| crystal | symmetry | system | theory | remark | result | experiment |
|---|---|---|---|---|---|---|
| Hf3Co4Ni2Si6 | F222, #22 | - | SevenNet-0 (machine-learned potential) | - | shear modulus (VRH average) 47.36 GPa; E_Hill 130.3 GPa; isotropic Poisson ratio (VRH) 0.376; aggregate compressional wave velocity VP 5.243 km/s; polycrystalline shear wave velocity 2.336 km/s; Debye temperature derived from elastic moduli 329.7 K | - |
| ordered CuCl0.5I0.5 | Pmc21, #26 | - | DFT-PBE | - | shear modulus (VRH average) 12.62 GPa; E_Hill 34.36 GPa | - |
| omega-Ti | - | - | GFN1-xTB (tight binding) | - | shear modulus (VRH average) 42.96 GPa; E_Hill 117.4 GPa; total energy relative to the hexagonal close-packed (A3) phase 151.8 meV/atom; isotropic Poisson ratio (VRH) 0.366; aggregate compressional wave velocity VP 6.822 km/s; polycrystalline shear wave velocity 3.135 km/s | shear modulus 60 GPa (polycrystal, resonant ultrasound), Young's modulus 152 GPa (polycrystal, resonant ultrasound); Ti (P63/mmc): longitudinal speed of sound 6000 m/s (mean value), transverse speed of sound 3125 m/s (298 K); Ti (hcp, P63/mmc): Poisson's ratio 0.33 |
| TiFePd | Imma, #74 | - | PET-OMat-S (machine-learned potential) | - | shear modulus (VRH average) 62.29 GPa; E_Hill 164.0 GPa; isotropic Poisson ratio (VRH) 0.316; aggregate compressional wave velocity VP 5.434 km/s; polycrystalline shear wave velocity 2.818 km/s; Debye temperature derived from elastic moduli 382.2 K | - |
| HfAuAl | F-43m, #216 | - | PET-OMat-S (machine-learned potential) | - | shear modulus (VRH average) 49.49 GPa; E_Hill 131.6 GPa; single-crystal elastic constant C11 183.0 GPa; single-crystal elastic constant C12 100.8 GPa; single-crystal elastic constant C44 56.01 GPa; isotropic Poisson ratio (VRH) 0.329 | - |
| HgCd3S2Te2 | P3m1, #156 | - | PET-OMat-S (machine-learned potential) | - | shear modulus (VRH average) 12.70 GPa; E_Hill 34.54 GPa; single-crystal elastic constant C11 59.78 GPa; single-crystal elastic constant C12 33.53 GPa; single-crystal elastic constant C13 28.83 GPa; single-crystal elastic constant C33 67.61 GPa | - |
| ScCuZn | Cmcm, #63 | - | PET-OMat-S (machine-learned potential) | - | shear modulus (VRH average) 37.70 GPa; E_Hill 99.11 GPa; isotropic Poisson ratio (VRH) 0.315; aggregate compressional wave velocity VP 4.871 km/s; polycrystalline shear wave velocity 2.534 km/s; Debye temperature derived from elastic moduli 332.3 K | - |
| cubic KMnF3 | - | - | DFT-r2SCAN | - | shear modulus (VRH average) 31.45 GPa; E_Hill 82.39 GPa; highest spin magnetic moment among all atomic sites 4.186 μB; isotropic Poisson ratio (VRH) 0.310; aggregate compressional wave velocity VP 5.756 km/s; polycrystalline shear wave velocity 3.022 km/s | shear modulus 30.96 GPa (perovskite, single crystal, 298 K, Hill average of single-crystal constants, ultrasonic pulse), ordered moment 5 μB (perovskite, for Mn), Poisson's ratio 0.294 (cubic perovskite, 298 K, Hill average of single-crystal elastic constants, ultrasonic pulse), longitudinal speed of sound 5.581 km/s (cubic perovskite, 298 K, Hill average of single-crystal elastic constants, ultrasonic pulse), transverse speed of sound 3.08 km/s (perovskite structure, polycrystal) |
| Ta | Im-3m, #229 | - | MACE-MPA-0 (machine-learned potential) | - | shear modulus (VRH average) 34.27 GPa; E_Hill 97.34 GPa; single-crystal elastic constant C11 240.6 GPa; single-crystal elastic constant C12 184.0 GPa; single-crystal elastic constant C44 38.95 GPa | shear modulus 69.2 GPa (bcc), Young's modulus 190 GPa, C11 262 GPa (bcc), C12 161 GPa (bcc), C44 82 GPa (bcc, 300 K, adiabatic) |
| LiBiO3 | R3c | - | DFT (LDA) | - | shear modulus (VRH average) 64.35 GPa; E_Hill 157.8 GPa; single-crystal elastic constant C11 179.5 GPa; single-crystal elastic constant C12 51.19 GPa; single-crystal elastic constant C13 61.74 GPa | - |
| WMoS2Se2 | P-6m2, #187 | - | MACE-MPA-0+D3(BJ) (machine-learned potential) | - | shear modulus (VRH average) 35.64 GPa; E_Hill 87.70 GPa; single-crystal elastic constant C11 215.2 GPa; single-crystal elastic constant C12 45.14 GPa; single-crystal elastic constant C13 13.95 GPa; single-crystal elastic constant C33 46.23 GPa | - |
| Pb2MnFeO6 | P4/mmm, #123 | - | PET-OMat-S (machine-learned potential) | - | shear modulus (VRH average) 71.92 GPa; E_Hill 182.2 GPa; single-crystal elastic constant C11 207.6 GPa; single-crystal elastic constant C12 89.90 GPa; single-crystal elastic constant C13 94.98 GPa; single-crystal elastic constant C33 196.3 GPa | - |
| RbSn2AsBr2 | P-6m2, #187 | - | DFT-PBEsol | - | shear modulus (VRH average) 12.91 GPa; E_Hill 34.07 GPa; single-crystal elastic constant C11 40.34 GPa; single-crystal elastic constant C12 24.36 GPa; single-crystal elastic constant C13 24.06 GPa; single-crystal elastic constant C33 61.84 GPa | - |
| Ti2W2Cu | Cm, #8 | - | EAM (force field) | doubtful: it relaxed to a cell whose proportions differ from the given one's by over 8% | shear modulus (VRH average) 76.35 GPa; E_Hill 200.8 GPa; isotropic Poisson ratio (VRH) 0.315; aggregate compressional wave velocity VP 5.073 km/s; polycrystalline shear wave velocity 2.636 km/s; Debye temperature derived from elastic moduli 349.1 K | - |
| Ga3AlAs3Sb | Pm, #6 | - | PET-OMat-S (machine-learned potential) | - | shear modulus (VRH average) 35.25 GPa; E_Hill 87.20 GPa; isotropic Poisson ratio (VRH) 0.237; estimated Vickers hardness (empirical correlation) 5.323 GPa; aggregate compressional wave velocity VP 4.625 km/s; polycrystalline shear wave velocity 2.716 km/s | - |
| FePd3 | Pmmm, #47 | - | EAM (force field) | - | shear modulus (VRH average) 55.49 GPa; E_Hill 152.0 GPa; isotropic Poisson ratio (VRH) 0.370; aggregate compressional wave velocity VP 4.917 km/s; polycrystalline shear wave velocity 2.234 km/s; Debye temperature derived from elastic moduli 311.1 K | - |
| La2Ni2Ga3Al | Amm2, #38 | - | MACE-MPA-0 (machine-learned potential) | - | shear modulus (VRH average) 41.26 GPa; E_Hill 104.6 GPa; isotropic Poisson ratio (VRH) 0.268; aggregate compressional wave velocity VP 4.484 km/s; polycrystalline shear wave velocity 2.526 km/s; Debye temperature derived from elastic moduli 306.9 K | - |
| wurtzite GaN | P63mc, #186 | - | SevenNet-l3i5 (machine-learned potential) | - | shear modulus (VRH average) 94.85 GPa; E_Hill 241.0 GPa; single-crystal elastic constant C11 313.9 GPa; single-crystal elastic constant C12 129.0 GPa; single-crystal elastic constant C13 86.70 GPa; single-crystal elastic constant C33 343.3 GPa | shear modulus 123 GPa (isotropic average of measured elastic constants), Young's modulus 295 GPa (nanoindentation), C11 390 GPa (298 K), C12 145 GPa (wurtzite, single crystal, bulk), C13 106 GPa (single crystal, 300 K), C33 379 GPa (wurtzite) |
| Cd2HgSeTe2 | I-4m2 | - | DFT-PBEsol | doubtful | shear modulus (VRH average) 13.07 GPa; E_Hill 35.74 GPa; single-crystal elastic constant C11 65.96 GPa; single-crystal elastic constant C12 31.21 GPa; single-crystal elastic constant C13 38.89 GPa; single-crystal elastic constant C33 53.77 GPa | - |
| ordered In0.5Al0.5P | P3m1, #156 | fixed InAlAs2 cell | PBEsol+D3(BJ) | - | shear modulus (VRH average) 36.27 GPa; E_Hill 86.99 GPa; single-crystal elastic constant C11 99.78 GPa; single-crystal elastic constant C12 26.63 GPa; single-crystal elastic constant C13 16.06 GPa | - |
| calcite-type VBO3 | - | - | MACE-MPA-0 (machine-learned potential) | - | shear modulus (VRH average) 73.98 GPa; E_Hill 196.9 GPa; single-crystal elastic constant C11 345.2 GPa; single-crystal elastic constant C12 185.9 GPa; single-crystal elastic constant C13 118.0 GPa; single-crystal elastic constant C33 254.8 GPa | - |
| Pb3SnSeTe3 | P4/mmm | - | DFT-PBE | - | shear modulus (VRH average) 24.85 GPa; E_Hill 62.01 GPa; single-crystal elastic constant C11 73.30 GPa; single-crystal elastic constant C12 43.75 GPa; single-crystal elastic constant C13 7.04 GPa; single-crystal elastic constant C33 106.4 GPa | - |
| Ga7Sb4As3 | R3m, #160 | - | PET-OMAD-S (machine-learned potential) | - | shear modulus (VRH average) 30.58 GPa; E_Hill 76.90 GPa; single-crystal elastic constant C11 97.37 GPa; single-crystal elastic constant C12 31.38 GPa; single-crystal elastic constant C13 27.10 GPa; single-crystal elastic constant C33 109.8 GPa | - |
| In2AlPSb2 | P3m1, #156 | - | DFT-PBE | - | shear modulus (VRH average) 24.37 GPa; E_Hill 62.19 GPa; single-crystal elastic constant C11 81.51 GPa; single-crystal elastic constant C12 30.82 GPa; single-crystal elastic constant C13 24.82 GPa; single-crystal elastic constant C33 91.93 GPa | - |